{"formula": "Heusler Ni2TiGa", "sg": "Fm-3m, #225", "xc": "BLYP", "energy of formation [eV/atom]": -0.47, "observed": "formation enthalpy -170 kJ/mol, or -0.441 eV per atom (give or take 0.023, by high-temperature direct reaction calorimetry)"}
{"formula": "Ag1 Hf1", "sg": "P4/nmm, #129", "xc": "vdW-DF2", "volume [Å³/atom]": 21.2}
{"formula": "baghdadite (Ca3ZrSi2O9)", "case": "on the r2SCAN+D4 structure", "xc": "r²SCAN", "electronic permittivity": 3.13}
{"formula": "B3 AlP", "case": "on the r2SCAN+rVV10 structure", "xc": "r²SCAN", "remark": "of the electrons alone, at long wavelengths", "refractive index": 2.71, "birefringence": 0.000, "observed": "refractive index 3 (zincblende, 300 K)"}
{"formula": "α-TeO2", "sg": "P41212", "xc": "HSE06+D3", "remark": "of the electrons alone, at long wavelengths", "refractive index": 2.20, "birefringence": 0.134, "observed": "refractive index 2.26 (at 633 nm), size of the birefringence 0.16 (paratellurite, single crystal, at 589 nm)"}
{"formula": "Nb3Br8", "sg": "R-3m", "xc": "B3LYP", "remark": "it relaxed far from the starting structure", "computed band gap [eV]": 1.56, "observed": "optical gap 0.37 eV (layer-dimerized low-temperature phase, single crystal, FTIR transmission spectroscopy)"}
{"formula": "pyrite-type SiAs2", "sg": "Pa-3, #205", "xc": "revPBE", "energy of formation [eV/atom]": 0.10, "observed": "SiAs2 (Pbam): formation enthalpy -11.1 kJ/mol (298 K, direct synthesis drop calorimetry)"}
{"formula": "chalcopyrite CuGaSe2", "xc": "LAK", "computed band gap [eV]": 0.67, "observed": "band gap 1.7 eV (chalcopyrite, direct)"}
{"formula": "Eu1 K1 S4 Si1", "sg": "P2_1, #4", "xc": "HSE", "energy of formation [eV/atom]": -1.38}
{"formula": "Ni1 P1 S3", "sg": "C2/m, #12", "xc": "GGA-PBEsol", "volume [Å³/atom]": 18.2}
{"formula": "RhAs3", "sg": "Im-3", "xc": "GGA-PBEsol", "bulk modulus [GPa]": 132, "observed": "bulk modulus 130 GPa (skutterudite)"}
{"formula": "Mg3Al2Si3O12 garnet", "xc": "r²SCAN", "remark": "the highest polar mode's", "TO phonon at Γ [cm⁻¹]": 977}
{"formula": "Cu2SnS3", "sg": "Cc", "xc": "GGA-PBEsol", "energy of formation [eV/atom]": -0.36, "observed": "formation enthalpy -263.8 kJ/mol (powder, measured enthalpy of 2CuS + SnS reaction)"}
{"formula": "bixbyite-type Tm2S3", "xc": "r2SCANh", "lattice constant a [Å]": 12.479, "observed": "a = 12.489 Å (diffraction)"}
{"formula": "rock-salt SrO", "sg": "Fm-3m, #225", "xc": "vdW-DF2", "TO phonon at Γ [cm⁻¹]": 203, "observed": "zone-centre TO phonon 227 cm⁻¹"}
{"formula": "ilmenite-type MgSiO3", "xc": "vdW-DF2", "elastic constant C33 [GPa]": 328, "elastic constant C44 [GPa]": 84.7, "elastic constant C66 [GPa]": 133, "observed": "C33 382 GPa (ilmenite structure, 298 K), C44 106 GPa (ilmenite structure, 298 K), C66 152 GPa (ilmenite, single crystal)"}
{"formula": "MnBr2", "sg": "P-3m1", "xc": "PBE+U", "energy of formation [eV/atom]": -1.15, "observed": "formation enthalpy -92 kcal/mol (298 K, from Mn(s) and liquid Br2, evaluated from literature data)"}
{"formula": "Eu3 In2 P4", "sg": "Pnnm, #58", "xc": "rev-vdW-DF2", "computed band gap [eV]": 0.00, "observed": "band gap 0.5 eV (approximate, from ln rho = Eg/2kT fit over 130-300 K, resistivity vs temperature)"}
{"formula": "colquiriite-type LiSrAlF6", "xc": "PBE0", "elastic constant C33 [GPa]": 104, "elastic constant C44 [GPa]": 43.4, "elastic constant C66 [GPa]": 32.2}
{"formula": "CsCl-type TlI", "sg": "Pm-3m", "xc": "PBE+D3", "volume [Å³/atom]": 36.8, "observed": "volume 36.99 Å³/atom (diffraction)"}
{"formula": "cubic Rb2SnBr6", "xc": "revPBE", "volume [Å³/atom]": 41.9}
{"formula": "Ca2 Cu1 O3", "sg": "Immm, #71", "xc": "GGA-PBEsol", "elastic constant C33 [GPa]": 279, "elastic constant C44 [GPa]": 104, "elastic constant C66 [GPa]": 40.0}
{"formula": "kagome-staircase Ni3V2O8", "xc": "r2SCAN+rVV10", "elastic constant C33 [GPa]": 247, "elastic constant C44 [GPa]": 65.4, "elastic constant C66 [GPa]": 71.6}
{"formula": "Ba2B10O17", "sg": "P-1", "xc": "GGA-PBEsol", "remark": "it relaxed far from the starting structure", "lattice constant a [Å]": 6.731, "lattice constant b [Å]": 9.938, "lattice constant c [Å]": 10.160, "cell angle α [degrees]": 75.55, "cell angle β [degrees]": 82.57, "cell angle γ [degrees]": 72.65}
{"formula": "beta-Ga2Se3", "sg": "Cc, #9", "xc": "r2SCAN+rVV10", "computed band gap [eV]": 1.63, "observed": "band gap 2.04 eV (β, 77 K, indirect, electroabsorption)"}
{"formula": "Pb3Bi(PO4)3", "sg": "Cc", "case": "on the r2SCAN structure", "xc": "B3LYP", "computed least direct gap [eV]": 5.52}
{"formula": "B6 Ca10 Ge16 O51", "sg": "Pba2, #32", "case": "on the r2SCAN structure", "xc": "HSE", "computed least direct gap [eV]": 5.01}
{"formula": "Mn1 P1 S3", "sg": "C2/m, #12", "xc": "HSE", "computed least direct gap [eV]": 3.21, "observed": "optical gap 3.0 eV (monoclinic)"}
{"formula": "O2 Sr1", "sg": "I4/mmm, #139", "xc": "LAK", "lattice constant a [Å]": 3.573, "lattice constant c [Å]": 6.709, "observed": "a = 3.54, c = 6.55 Å (C11, CaC2 type)"}
{"formula": "Mn5Si3O12 garnet", "xc": "AM05", "net moment [μB/atom]": 0.15}
{"formula": "calcite-type VBO3", "sg": "R-3c, #167", "xc": "r2SCAN+rVV10", "lattice constant a [Å]": 4.614, "lattice constant c [Å]": 14.446, "observed": "a = 4.573, c = 14.32 Å (diffraction)"}
{"formula": "hexagonal La2O2S", "sg": "P-3m1", "xc": "GGA-PBE", "computed least direct gap [eV]": 3.18}